DFT results

* BiCd2AsS6 (space group P-31m, no. 162): GGA-PBE formation energy -0.20 eV per atom
* SnSi13 (space group R3, no. 146): r²SCAN S-wave velocity of the polycrystalline material 4.838 km s⁻¹, Debye temperature (elastic) 577.3 K
* PbSi2CGe2 (space group Imm2): GGA-PBEsol density of states N(E) averaged over approximately E_F ± 0.2 eV 0.346 states/eV per atom
* ZrHfS4, 2D sheet, ε_biax = +1.5% in plane: PBE0@PBE calculated E_g 3.11 eV
* GeSi3 (space group P-4m2, no. 115): GFN1-xTB (tight binding) C44 52.02 GPa
* indium phosphide (space group P6_3mc, no. 186), in the InAs lattice: PBE+D3(BJ) G_H 28.84 GPa, aggregate Young's modulus Y (VRH) 68.21 GPa, C11 78.05 GPa, C12 19.42 GPa, C13 9.68 GPa, C33 88.52 GPa [lab value: unstrained InP (F-43m): shear modulus = 34 GPa, Young's modulus = 86 GPa]
* cubic perovskite barium titanate, (001)-plane biaxial strain: +2.4%: CHGNet 0.3.0 (machine-learned potential) strain-induced change in total energy 11.97 meV per atom, avg. in-plane stress (+ = tension) 5.864 GPa
* Mg4HgTe5 (space group I-4, no. 82): LAK (remark: doubtful: it includes the strain energy of another functional's geometry) formation energy -0.77 eV per atom
* Ti2GeSi3 (space group P2/c, no. 13), (001)-plane biaxial strain: -1%: GGA-PBEsol density of states N(E) averaged over approximately E_F ± 0.4 eV 0.357 states/eV per atom, strain-induced change in total energy 3.206 meV per atom, avg. in-plane stress (+ = tension) -3.602 GPa
* InNi2YLu (space group Amm2, no. 38), (100)-plane biaxial strain: +3%: GGA-PBEsol lattice parameter a 3.477 Å, b-axis length 3.937 Å, cell parameter along the c axis 14.39 Å, density 8.361 g/cm³, ⟨d_NN⟩ 2.641 Å, min. Lu–1NN distance 2.746 Å
* Mo2S2SeTe (space group P3m1, no. 156), (0001)-plane biaxial strain: -2.4%: LDA directionally averaged hole effective mass (harmonic mean) 0.687 m₀, strain-induced change in total energy 18.26 meV per atom, avg. in-plane stress (+ = tension) -6.521 GPa
* PbZnSeTe (space group R3m): PW91 directionally averaged hole effective mass (harmonic mean) 0.578 m₀
* cubic barium zirconate (space group Pm-3m, no. 221), (001)-plane biaxial strain: -0.75%: HSE06@PBE calculated E_g 4.97 eV [lab value: unstrained BaZrO3 (cubic perovskite, Pm-3m): band gap = 4.8 eV (powder, UV-visible spectroscopy)]
* SnHf3O8 (space group Immm, no. 71), in the Ti3SnO8 lattice: GGA-PBEsol (remark: without LO-TO splitting) highest Γ-point phonon frequency 946 cm^-1
* AlGaInSb3 (space group P3m1, no. 156), under uniaxial strain of +1.2% in the [11-20] direction: GGA-PBEsol volume per atom 31.0 Å³/atom
* hcp rhodium (space group P6_3/mmc, no. 194): GGA-PBEsol frequency of the lowest Γ-point optical mode (negative values denote imaginary frequencies) 159.0 cm^-1